Crystal  Symmetry  System  Theory  Result  observed
YCI  C2/m  -  PBE+D3(BJ)  a 7.202 Å; lattice parameter b 3.857 Å; c-axis lattice parameter 10.38 Å; D_calc 5.257 g/cc; average distance from each atom to its closest neighbor 2.246 Å; lattice parameter β (conventional cell) 93.81 deg  a = 7.217, b = 3.881, c = 10.435 Å (layered monoclinic C2/m, 300 K, x-ray powder diffraction, on the paper's own axes)
ordered AlP0.5Sb0.5  P-4m2  -  PBEsol  a 4.102 Å; c-axis lattice parameter 5.821 Å  -
ordered W0.5Mo0.5Te2  P2_1/m  -  r2SCAN+D3(BJ)  a 6.296 Å; lattice parameter b 3.498 Å; c-axis lattice parameter 14.13 Å; D_calc 8.442 g/cc; average distance from each atom to its closest neighbor 2.738 Å; lattice parameter β (conventional cell) 92.73 deg  -
Nb6PbSn  Pm-3  point defect In_{Sn}, 1 in 4  PBE  a 5.342 Å; ⟨d_NN⟩ (dopant site, 12-fold coordination) 2.989 Å; relative change in mean atomic volume 0.076 %  -
TeSe5  C2  under +1.5% of biaxial strain in the (010) plane (on the ordered crystal's own axes)  PBEsol  a 12.83 Å; lattice parameter b 3.995 Å; c-axis lattice parameter 7.218 Å  -
Ag4In7Bi  Amm2  Cd substituting for In (site 2 of 5), 3.57% Cd  r2SCAN  a 9.730 Å; lattice parameter b 5.730 Å; c-axis lattice parameter 9.906 Å; ⟨d_NN⟩ (dopant site, 15-fold coordination) 3.392 Å; relative change in mean atomic volume -0.272 %  -
NiIn2  I4/mcm  -  PBEsol  a 6.332 Å; c-axis lattice parameter 5.397 Å; D_calc 8.850 g/cc; average distance from each atom to its closest neighbor 2.700 Å; minimum nearest-neighbour distance 2.698 Å  -
A15 Nb3Ge  Pm-3n  Mo substituting for Nb, 1 in 24  r2SCAN  a 5.136 Å; ⟨d_NN⟩ (dopant site, 14-fold coordination) 2.965 Å; relative change in mean atomic volume -0.630 %  -
rock-salt aluminium nitride  -  -  r2SCAN  a 4.034 Å; D_calc 4.149 g/cc; average distance from each atom to its closest neighbor 2.017 Å; mean separation ⟨d⟩ between nitrogen and its 6 closest neighbors 2.017 Å  a = 4.04 Å (rocksalt); AlN (P63mc): density = 3.25 g/cm³ (ceramic)
germanium(II) sulfide (GeS)  -  nanosheet  PBE  a 3.632 Å; lattice parameter b 5.808 Å; average distance from each atom to its closest neighbor 2.425 Å; geometric thickness (center to center of the outermost atoms) 2.573 Å; mean separation ⟨d⟩ between sulfur and its 3 closest neighbors 2.447 Å  -
AuInO2  R-3m  -  r2SCAN  a 3.325 Å; c-axis lattice parameter 18.58 Å  -
ordered Cd0.5Zn0.5Te  R3m  -  PBE  a 4.519 Å; c-axis lattice parameter 22.27 Å; D_calc 5.477 g/cc; average distance from each atom to its closest neighbor 2.726 Å; minimum nearest-neighbour distance 2.674 Å  -
rock-salt sodium hydride  -  -  PBEsol  a 4.791 Å; D_calc 1.450 g/cc; average distance from each atom to its closest neighbor 2.395 Å; mean separation ⟨d⟩ between hydrogen and its 6 closest neighbors 2.395 Å  a = 4.88 Å (rock salt, X-ray diffraction), density = 1.396 g/cm³ (rock-salt)
Ba3LaAs2  C2/m  point defect Pb_{As}, 1 in 10  PBEsol  a 6.847 Å; lattice parameter b 17.57 Å; c-axis lattice parameter 4.691 Å; ⟨d_NN⟩ (dopant site, 9-fold coordination) 3.504 Å; relative change in mean atomic volume 2.409 %  -
ordered MgS0.8Se0.2  I-4m2  point defect P_{S} (site 2 of 2), 25% P  PBEsol  a 3.921 Å; c-axis lattice parameter 30.67 Å; ⟨d_NN⟩ (dopant site, 4-fold coordination) 2.594 Å; relative change in mean atomic volume 1.532 %  -
WMoO2S2  P-6m2  point defect N_{S}, 1 in 8  PBE+D3(BJ)  a 2.962 Å; c-axis lattice parameter 11.21 Å; ⟨d_NN⟩ (dopant site, 3-fold coordination) 1.971 Å; relative change in mean atomic volume -0.943 %  -